Computed values

| Compound | Space group | Method | Result | measured |
|---|---|---|---|---|
| monoclinic Cu₃InO₆ | C2/m | DFT (r2SCAN) | calculated least direct gap 0.49 eV | - |
| monoclinic LiAlHO | P2/m | r²SCAN+rVV10 | calculated least direct gap 1.93 eV | - |
| monoclinic Li₄Hg₂O₃ | C2/m | hybrid DFT (HSE06) | calculated least direct gap 1.89 eV | - |
| monoclinic Zr₂SiSe₆ | Pm | r²SCAN+rVV10 | calculated least direct gap 0.48 eV | - |
| triclinic Ba₂Y₂S₅ | P1̄ | DFT (r2SCAN) | calculated least direct gap 2.30 eV | - |
| monoclinic Mo₅O₁₄F₂ | Cm | hybrid DFT (HSE06) | calculated least direct gap 3.82 eV | - |
| monoclinic SrCuAsF₇ | P2₁/c | DFT (r2SCAN) | calculated least direct gap 2.55 eV | - |
| NaMn3AlO8 | P-1 | hybrid DFT (HSE06) | calculated least direct gap 3.49 eV; density 4.32 g/cm³; energy above competing phases -10 meV/atom | - |
| SrNiHf2O6 | I4/mmm | r²SCAN+U | calculated least direct gap 1.54 eV | - |
| tetragonal LaYGa₂O₆ | P4/mmm | DFT (r2SCAN) | calculated least direct gap 4.06 eV | - |
| monoclinic BiNi₂AlO₆ | C2 | r²SCAN+U+rVV10 | calculated least direct gap 1.18 eV | - |
| hexagonal NaSrSb | P6̄2m | hybrid DFT (HSE06) | calculated least direct gap 1.58 eV | - |
| orthorhombic Mg₂CoSe₃ | Imm2 | r²SCAN+rVV10 | calculated least direct gap 1.76 eV | - |
| rhombohedral CsFe₃V₂O₁₀ | R3 | r²SCAN+U | calculated least direct gap 2.34 eV | - |
| triclinic Te₈O₁₇F₁₅ | P1̄ | hybrid DFT (HSE06) | calculated least direct gap 2.91 eV; density 4.49 g/cm³; energy above competing phases 26 meV/atom | - |
| monoclinic Cu₆B₁₂O₂₅ | C2 | r²SCANh | calculated least direct gap 1.99 eV; density 4.10 g/cm³; energy above competing phases 51 meV/atom | - |
| monoclinic Ni₂CoMoO₆ | P2/c | r²SCAN+U | calculated least direct gap 1.64 eV | - |
| rhombohedral Li₃C₂I | R3m | hybrid DFT (HSE06) | calculated least direct gap 4.40 eV | - |
| orthorhombic Bi₃FeO₆ | Cmc2₁ | r²SCAN+U | calculated least direct gap 2.55 eV | - |
| rhombohedral Ba₄TiIr₂O₁₂ | R3̄m | hybrid DFT (HSE06) | calculated least direct gap 1.88 eV | - |
| Zn5FeScO8 | R3m | r²SCAN+U | calculated least direct gap 1.74 eV | - |
| orthorhombic K₃AlSb₂ | Ibam | hybrid DFT (HSE06) | calculated least direct gap 1.60 eV | - |
| MoB2O6 | C2 | hybrid DFT (HSE06) | calculated least direct gap 5.47 eV | - |
| ilmenite-type zinc metastannate | - | hybrid DFT (HSE06) | calculated least direct gap 3.44 eV | band gap 3.7 eV (powder, optical absorption) |